Calculated properties

Within GGA-PBEsol, Tl2SnS2 (P-3m1) is found to have a modulus of rigidity of 15 GPa and a Young modulus of 38 GPa.
TlAgF4 (#15) was studied in r²SCAN, where its mean atomic volume equals 14.5 Å³ per atom.
CsTaSe3 (P63/mmc) was studied in HSEsol, where its formation energy per atom equals -1.10 eV/atom.
Nb2FeCo (Cm) was studied in r²SCAN (remark: the magnetic order is undecided), where its largest local moment equals 2.72 μB, its Js equals 0.53 T, its magnitude of the spin polarization at the Fermi level equals 5 % and its energy gain of the FM state over the most stable alternative spin configuration equals 2 meV per magnetic atom.
CsCoO2 (#15) was studied in the RPA on the spins' coupling (on r2SCAN+U's orbitals), where its RPA energy gain of ferromagnetic over antiparallel alignment equals -245 meV per magnetic atom.
Within the RPA on formation and cohesion (on r2SCAN's orbitals), Na2CdTe2 (#72) is found to have an atomisation energy per atom within the random phase approximation (RPA) of 2.37 eV/atom and a RPA energy of formation ΔEf of -0.88 eV/atom.
LiGeBO3 (Cc) was studied in AFQMC on cohesion (with the RPA's size correction), where its E_coh (AFQMC) equals 5.41 eV/atom and its correlation fraction of the cohesive energy (E_coh^corr/E_coh) equals 33 %.
Within r²SCAN, Fe6NiIr3 (R3m) is found to have a mean atomic volume of 12.9 Å³ per atom.
Within r²SCAN, NbGe6 (I222) is found to have a mean atomic volume of 20.2 Å³ per atom.
Within r²SCAN, MnTiN2 (#33) is found to have a first-step gravimetric O2 capacity of 2.4 %.
Sr3La2As4 (#62) was studied in r²SCAN, where its calculated lowest direct bandgap equals 0.89 eV.
LuCuS2 (#14) was studied in r2SCAN+rVV10, where its calculated lowest direct bandgap equals 1.64 eV.
Mn2Au2Te (I-4m2) was studied in r2SCAN+rVV10 (remark: the magnetic order is undecided), where its net magnetic moment μ equals 0.00 μB per atom.
Within r2SCAN+rVV10, silver(I) selenite (#147) is found to have a mean atomic volume of 14.4 Å³ per atom. Measurements on Ag2SeO3 (P21/c) find a volume of 14.53 Å³/atom (diffraction).
antiperovskite Ca3BiN (Pm-3m) was studied in HSE06 with spin-orbit coupling, where its calculated band gap equals 0.63 eV.
Within r2SCAN+U, Ca3Co2O5 (#31) is found to have a formation energy per atom of -2.45 eV/atom.